{"formula": "wurtzite InN", "case": "(0001)-plane biaxial strain: +4.5%", "xc": "revPBE+D3(BJ)", "atomic volume [Å³ per atom]": 16.5, "experiment": "unstrained InN (P63mc): volume = 15.39 Å³/atom (diffraction)"}
{"formula": "ZnKSb", "sg": "#187", "case": "(0001)-plane biaxial strain: +1.5%", "xc": "GW (G₀W₀@PBE)", "computed minimum direct band gap [eV]": 1.091}
{"formula": "YZnSn", "sg": "P63mc", "case": "on the lattice of YAuSn", "xc": "PBEsol", "ρ_0λ along c [10⁻¹⁶ Ω m²]": 12.73}
{"formula": "NbVC2", "sg": "P-6m2", "xc": "PBEsol", "atomic volume [Å³ per atom]": 11.7}
{"formula": "L12 Pd₃Ti", "sg": "#221", "xc": "PBEsol", "lattice parameter along the a axis [Å]": 3.867, "calculated density [g/cm^3]": 10.54, "average nearest-neighbor distance ⟨d_NN⟩ [Å]": 2.735, "distance from titanium to the closest atom in its first coordination shell [Å]": 2.735, "d_max from Ti to its first coordination shell [Å]": 2.735, "experiment": "a = 3.82 Å (diffraction)"}
{"formula": "TiVCN", "sg": "P3m1", "xc": "MACE-MPA-0 (machine-learned potential)", "formation energy per atom [eV atom⁻¹]": -0.99}
{"formula": "O3-NaRhO2", "sg": "R-3m", "case": "+2% biaxial strain in the (0001) plane", "xc": "PBEsol", "lattice parameter along the a axis [Å]": 3.189, "c-axis length [Å]": 15.01, "calculated density [g/cm^3]": 5.951, "average nearest-neighbor distance ⟨d_NN⟩ [Å]": 2.158, "distance from oxygen to the closest atom in its first coordination shell [Å]": 2.077, "d_max from O to its first coordination shell [Å]": 2.077, "experiment": "unstrained NaRhO2 (R-3m): a = 3.097, c = 15.527 Å (diffraction)"}
{"formula": "white tin (Sn)", "case": "(001)-plane biaxial strain: +1.6%", "xc": "PBE+D3(BJ)", "electronic density of states near the Fermi level (within about 0.2 eV) [states/eV per atom]": 0.483, "mean carrier speed at the Fermi energy [10⁵ m/s]": 12.89, "isotropically averaged Drude plasma energy [eV]": 9.082, "unscreened plasma energy in the basal plane [eV]": 9.357, "Drude plasma energy ħω_p along the c axis [eV]": 8.506, "direction-averaged ρλ [10⁻¹⁶ Ω m²]": 8.281}
{"formula": "Be2C", "sg": "Fm-3m", "case": "-0.8% biaxial strain in the (001) plane", "xc": "PET-OMAD-S (machine-learned potential)", "atomic volume [Å³ per atom]": 6.6, "experiment": "unstrained Be2C (Fm-3m): volume = 6.77 Å³/atom (diffraction)"}
{"formula": "CuIrW₂", "sg": "#25", "xc": "r2SCAN", "atomic volume [Å³ per atom]": 14.4}
{"formula": "fcc Ir", "xc": "LDA", "Debye temperature from elastic constants [K]": 455.7, "experiment": "Debye temperature = 420 K (cubic)"}
{"formula": "Al", "sg": "#141", "xc": "PBEsol", "calculated density [g/cm^3]": 2.387, "average nearest-neighbor distance ⟨d_NN⟩ [Å]": 2.711, "lattice parameter along the a axis [Å]": 5.248, "c-axis length [Å]": 2.726, "average nearest-neighbor distance at the 6-coordinate Al site [Å]": 2.716, "experiment": "Al (Fm-3m): density = 2.7 g/cm³ (cast)"}